DFT results

PBE gives Nb3NaK2S9 (No. 156) a volumetric mass density of 3.086 g cm⁻³, a ⟨dNN⟩ of 2.490 Å, a lattice parameter a of 6.907 Å, a cell length c of 8.707 Å and a mean first-shell distance at the S site of 2.279 Å.
r2SCAN gives Hf2W3Si10 (No. 12) a volumetric mass density of 9.144 g cm⁻³, a ⟨dNN⟩ of 2.617 Å, a lattice parameter a of 20.24 Å, a b-axis lattice constant of 4.617 Å, a cell length c of 4.649 Å and a β (conventional cell) of 96.18 degrees.
PBEsol predicts that ZnSn5O6 (No. 164) has a volumetric mass density of 7.108 g cm⁻³, a ⟨dNN⟩ of 2.422 Å, a lattice parameter a of 3.369 Å, a cell length c of 17.94 Å and a ⟨d⟩ from the Sn site to its 6 NNs of 2.504 Å.
PBEsol gives fcc Sb (No. 225) a volumetric mass density of 7.722 g cm⁻³, a ⟨dNN⟩ of 3.333 Å, a lattice parameter a of 4.714 Å and a ⟨d⟩ from the Sb site to its 12 NNs of 3.333 Å. Measurements on Sb (Fm-3m) find a = 4.61 Å (diffraction). Measurements on Sb (R-3m) find a density of 6.691 g/cm³ (at STP).
PBEsol gives InPdAu2 (No. 47) a volumetric mass density of 15.03 g cm⁻³, a ⟨dNN⟩ of 2.864 Å, a lattice parameter a of 4.026 Å and a ⟨d⟩ from the Pd site to its 12 NNs of 2.886 Å.
PBEsol gives AlIn3P3As (No. 39) a volumetric mass density of 4.540 g cm⁻³, a ⟨dNN⟩ of 2.450 Å, a lattice parameter a of 8.249 Å, a b-axis lattice constant of 8.229 Å and a cell length c of 11.62 Å.
PBEsol predicts that WRuO5 (No. 107) has a volumetric mass density of 5.133 g cm⁻³, a ⟨dNN⟩ of 1.852 Å, a lattice parameter a of 5.220 Å and a ⟨d⟩ from the Ru site to its 5 NNs of 1.884 Å.
r2SCAN gives W3NbGeSi7 (Cm) a volumetric mass density of 9.096 g cm⁻³, a ⟨dNN⟩ of 2.616 Å, a lattice parameter a of 8.564 Å, a b-axis lattice constant of 3.235 Å, a cell length c of 12.59 Å and a β (conventional cell) of 106.9 degrees.
PBE gives TiHf3O8 (No. 115) a volumetric mass density of 8.914 g cm⁻³, a ⟨dNN⟩ of 2.038 Å, a lattice parameter a of 3.561 Å, a cell length c of 10.45 Å and a ⟨d⟩ from the Ti site to its 4 NNs of 1.998 Å.
PBE predicts that Ni (No. 139) (remark: doubtful) has a volumetric mass density of 8.997 g cm⁻³, a ⟨dNN⟩ of 2.482 Å and a ⟨d⟩ from the Ni site to its 12 NNs of 2.484 Å. As measured, Ni (phase not stated) has a density of 8960 kg/m³, or 8.96 g/cm³ (100 K).
PBEsol gives TiMo (Cmmm) a volumetric mass density of 7.754 g cm⁻³, a ⟨dNN⟩ of 2.641 Å, a lattice parameter a of 3.134 Å, a b-axis lattice constant of 4.623 Å, a cell length c of 4.252 Å and a ⟨d⟩ from the Ti site to its 8 NNs of 2.717 Å.
PBEsol gives InAlAsSb (R3m) a volumetric mass density of 4.923 g cm⁻³, a ⟨dNN⟩ of 2.611 Å, a lattice parameter a of 4.306 Å, a cell length c of 21.33 Å and a ⟨d⟩ from the In site to its 4 NNs of 2.712 Å.
rev-vdW-DF2 gives Zr2Mo2Se3Te5 (P3m1) a volumetric mass density of 6.754 g cm⁻³, a ⟨dNN⟩ of 2.743 Å, a lattice parameter a of 3.608 Å, a cell length c of 27.25 Å and a ⟨d⟩ from the Zr site to its 6 NNs of 2.789 Å.
r2SCAN predicts that HfLaNO2 (No. 51) has a volumetric mass density of 8.622 g cm⁻³, a ⟨dNN⟩ of 2.149 Å, a lattice parameter a of 5.924 Å, a b-axis lattice constant of 3.973 Å, a cell length c of 5.948 Å and a ⟨d⟩ from the Hf site to its 6 NNs of 2.078 Å.
PBE gives AlY2ScO6 (No. 146) a volumetric mass density of 4.638 g cm⁻³, a ⟨dNN⟩ of 2.039 Å, a lattice parameter a of 5.482 Å, a cell length c of 14.27 Å and a ⟨d⟩ from the Y site to its 6 NNs of 2.283 Å.
PBE gives TaScCa2O6 (No. 87) a volumetric mass density of 5.268 g cm⁻³, a ⟨dNN⟩ of 2.098 Å, a lattice parameter a of 5.593 Å, a cell length c of 8.102 Å and a ⟨d⟩ from the Sc site to its 6 NNs of 2.093 Å.